V5Ge3 (No. 140)
functional: PET-OMATPES (a learned potential that was trained on r2SCAN), at its own relaxed structure and not DFT's
mean atomic volume: 13.6 Å^3/atom
experimental value: V5Ge3 (P63/mcm): volume 14.23 Å³/atom (diffraction)

full-Heusler Ru2MnSi
functional: r²SCAN
mean atomic volume: 12.8 Å^3/atom

Cr2GeC MAX phase
functional: vdW-DF3-opt2
mean atomic volume: 11.1 Å^3/atom

CsIO3 (No. 160)
functional: r2SCAN0
mean atomic volume: 20.3 Å^3/atom
experimental value: volume 20.37 Å³/atom (296 K, diffraction)

Cu6Sn5 (C2/c)
functional: revPBE
mean atomic volume: 18.8 Å^3/atom
experimental value: volume 17.78 Å³/atom (diffraction)

Ca12Al14O33 (No. 82)
functional: revPBE+D3
mean atomic volume: 14.7 Å^3/atom

akimotoite (MgSiO3) (No. 148)
functional: RPBE
mean atomic volume: 9.3 Å^3/atom
experimental value: volume 8.75 Å³/atom (diffraction)

ThS (No. 225)
functional: rev-vdW-DF2
mean atomic volume: 23.1 Å^3/atom
experimental value: volume 22.80 Å³/atom (diffraction)

D022 TiAl3
functional: PBE0
mean atomic volume: 15.6 Å^3/atom

pyrite-type ZnS2
functional: HSE06+D3
mean atomic volume: 16.9 Å^3/atom

C14 NbMn2
functional: r2SCAN+D4
mean atomic volume: 14.6 Å^3/atom

half-Heusler TiCoSn
functional: PBE
mean atomic volume: 17.6 Å^3/atom
experimental value: volume 18.08 Å³/atom (diffraction)

Re2C (No. 194)
functional: vdW-DF-cx
mean atomic volume: 11.5 Å^3/atom

fcc PdH
functional: PBE
mean atomic volume: 8.8 Å^3/atom
experimental value: volume 8.12 Å³/atom (diffraction)

AgIO3 (Pca21)
functional: rVV10
mean atomic volume: 15.8 Å^3/atom
experimental value: volume 15.94 Å³/atom (diffraction)

Ba2YCu4O8 (Cmmm)
functional: PBEsol, at 300 K with vibrations, on the crystal relaxed again in that
mean atomic volume: 13.3 Å^3/atom
experimental value: volume 13.42 Å³/atom (11 K, diffraction)

Pb2MnO4 (No. 114)
functional: r²SCAN
mean atomic volume: 15.2 Å^3/atom
experimental value: volume 14.98 Å³/atom (diffraction)

NaCl-type LiI
functional: r²SCAN
mean atomic volume: 27.3 Å^3/atom
experimental value: volume 27.00 Å³/atom (diffraction)

Ba6Al4(B6O13)(B6O14)(BO3)2 (No. 2)
functional: revPBE
mean atomic volume: 13.4 Å^3/atom
experimental value: volume 12.44 Å³/atom (290 K, diffraction)

Pb4Ga4GeS12 (No. 114)
functional: HSEsol
mean atomic volume: 23.2 Å^3/atom
experimental value: volume 23.43 Å³/atom (293 K, diffraction)

Pd3P2S8 (No. 164)
functional: PBE
mean atomic volume: 26.7 Å^3/atom
experimental value: volume 22.54 Å³/atom (diffraction)

AgGaTe2 (I-42d)
functional: LAK
mean atomic volume: 32.9 Å^3/atom
experimental value: volume 29.51 Å³/atom (diffraction)

vacancy-ordered double perovskite Rb2SnBr6 (No. 225)
functional: vdW-DF-cx
mean atomic volume: 33.5 Å^3/atom

NaAsSe2 (No. 61)
functional: BEEF-vdW
mean atomic volume: 28.3 Å^3/atom
experimental value: volume 26.13 Å³/atom (diffraction)